First-principles data

Calculations on cubic Cr₂FeO₄ (Fd-3m, no. 227) with DFT-r2SCAN yield a cell parameter a of 8.354 Å. As measured, Cr2FeO4 (Fd-3m) has a = 8.344 Å (chromite).
Calculations on AlTa₄C₃ MAX phase with B3LYP yield a cell parameter a of 3.153 Å and a c-axis length of 24.219 Å. Measurements on it find a = 3.11, c = 24.1 Å (α, 413 MAX phase).
Calculations on orthorhombic RhLa (Cmcm, no. 63) with DFT-PBE yield a cell parameter a of 3.994 Å, a b lattice parameter of 11.410 Å and a c-axis length of 4.197 Å.
Calculations on cubic SiB₆ with PBE0 yield a cell parameter a of 4.113 Å. In experiments on SiB6 (Pm-3m), a = 4.13 Å (diffraction).
Calculations on Cs2MgGe3Se8 (P212121) with revTPSS yield a cell parameter a of 7.745 Å, a b lattice parameter of 13.582 Å and a c-axis length of 17.908 Å. Measurements on it find a = 7.663, b = 12.724, c = 17.772 Å (293 K, diffraction, on the paper's own axes).
Calculations on L12 Pd₃Y with DFT (LDA) yield a cell parameter a of 4.016 Å. Experiment gives it a = 4.069 Å.
Calculations on α-Sr with BEEF-vdW yield a cell parameter a of 6.059 Å. As measured, Sr (Fm-3m) has a = 6.085 Å (α, fcc, 298 K).
With LAK, we obtain for B1 YbTe a cell parameter a of 6.380 Å. In experiments on it, a = 6.35 Å (powder X-ray diffraction).
With rev-vdW-DF2, we obtain for triclinic TlSbS₂ a cell parameter a of 6.140 Å, a b lattice parameter of 6.450 Å, a c-axis length of 11.843 Å, a unit cell angle ∠(b, c) of 102.95 deg, a crystallographic angle β of 97.18 deg and an interaxial angle gamma of 105.41 deg. Measurements on TlSbS2 (P-1) find a = 6.123, b = 6.293, c = 11.838 Å (on the paper's own axes).
With PBE0, we obtain for hcp Tl a cell parameter a of 3.552 Å and a c-axis length of 5.499 Å. In the lab, it shows a = 3.46 Å (hex).
Calculations on monoclinic Pb₄B₂O₁₀S (P2₁/c, no. 14) with HSE06+D3 yield a cell parameter a of 6.940 Å, a b lattice parameter of 15.802 Å, a c-axis length of 9.518 Å and a crystallographic angle β of 110.31 deg.
With HSE06+D3, we obtain for InCl3 (C2/m) a cell parameter a of 6.392 Å, a b lattice parameter of 11.054 Å, a c-axis length of 6.244 Å and a crystallographic angle β of 109.62 deg. Measurements on it find a = 6.415, b = 11.09, c = 6.292 Å (229.99 K, X-ray diffraction, on the paper's own axes).